Computed values

crystal  symmetry  case  theory  remark  result  experiment
zincblende aluminum phosphide  F-43m, cubic  (110) face, 15.5 Å film  GGA-PBEsol  -  ionization potential 5.72 eV  -
rocksalt scandium nitride  Fm-3m, cubic  neutral C_i center, 54-atom cell, Sc-rich  SevenNet-0 (machine-learned potential)  -  formation energy 3.71 eV  -
HfPdNi2Ge2  P4mm, tetragonal  -  SevenNet-l3i5 (machine-learned potential)  -  V/N 14.9 Å^3/atom  -
TiTaAl2  Pmmm  (110) surface, 6.9 Å film  r²SCAN  -  density of states N(E) averaged over approximately EF ± 0.2 eV 0.949 states/eV per atom  -
MgV2O6  C2/m  (110) surface, 13.0 Å film  GGA-PBE  doubtful: it includes the strain energy of another functional's geometry  γ_surf 0.48 J m⁻²  -
ordered Ga1.5Al0.5O3  R3, rhombohedral  -  r²SCANh  -  theoretical largest spacing between adjacent energy levels near the Fermi level 5.113 eV; theoretical ε(lowest unoccupied) − ε(highest occupied) 5.113 eV  Ga1.5Al0.5O3 (alloy, monoclinic beta, C2/m): band gap 5.15 eV (film, XPS energy loss onset)
ZrWCS  P-6m2, hexagonal  neutral O_i center, 32-atom cell  GGA-PBEsol  -  maximum atomic displacement in the host lattice 0.571 Å  -
MgIn2N2  R-3m  (11-20) surface, 8.3 Å film  GGA-PBE  doubtful: the gap is so narrow that the bands may be crossed or inverted  theoretical lowest direct bandgap 0.038 eV  -
KNaNiF6  F-43m, cubic  -  HSE  doubtful: it includes the strain energy of another functional's geometry  energy relative to the composition-weighted average of K2NiF6 and Na2NiF6 in their Fm-3m forms 11.21 meV/atom  -
LaGdPt2Bi2  P-4m2, tetragonal  -  PW91+U  -  magnetic moment per atom 1.17 μ_B/atom  -
B2 HfCo  Pm-3m, cubic  (110) face, 6.6 Å film  GGA-PBEsol  -  avg. NN distance rNN 2.604 Å; slab thickness d between the centres of the outermost atoms 4.435 Å; shortest interatomic contact 2.506 Å  -
ZrSnS2Se2  -  neutral S vacancy in a sheet, 36-atom cell  r²SCAN  -  theoretical ε(lowest unoccupied) − ε(highest occupied) 0.000 eV  -